| crystal | space group | system | measured | theory | remark | ionization potential [eV] |
|---|---|---|---|---|---|---|
| As2S3 | P21/c | sheet, 1 layer | - | DFT-PBEsol | - | 5.9 |
| Sn2Pt2S4TeSe3 | - | sheet | - | LAK | doubtful | 5.5 |
| InGa2Sb3 | P3m1 | (11-20) surface, 4.4 Å film | - | revPBE+D3 | - | 4.6 |
| (100) ordered Ga₀.₂Al₀.₈P surface | Imm2, #44 | 3.9 Å thick | - | HSE06@PBE | - | 6.5 |
| (100) CuBiSCl₂ surface | Cmcm, #63 | 6.0 Å thick | - | r2SCAN+D3(BJ) | - | 6.0 |
| (100) ordered Ga₀.₆Al₀.₄As surface | Imm2, #44 | 4.1 Å thick | - | DFT-PBE | - | 5.4 |
| WSeTe | P3̄m1, #164 | atomically thin sheet, 1 monolayer | - | r2SCAN+D3(BJ) | doubtful | 5.5 |
| (010) ordered Sn₀.₅Si₀.₅O₂ surface | Cmmm, #65 | 6.4 Å thick | - | DFT (r2SCAN) | - | 7.8 |
| CuZnO2 | - | (110) film, about 8 Å thick ({110} on the underlying tetragonal axes), with Pb for the outermost Cu | - | DFT (r2SCAN) | - | 4.8 |
| TiO2-II | Pbcn | (100) surface, 11.3 Å film | TiO2 (phase not stated): ionisation energy = 7.3 eV | WC | - | 7.8 |
| gamma-GaSe | R3m | sheet, 2 layers | GaSe (P-6m2): ionisation energy = 5.4 eV (ultraviolet photoemission in ultrahigh vacuum) | rev-vdW-DF2 | - | 5.7 |
| anatase-type ZrO2 | I41/amd | (001) surface, 8.1 Å film | - | HSE06@PBE | - | 7.2 |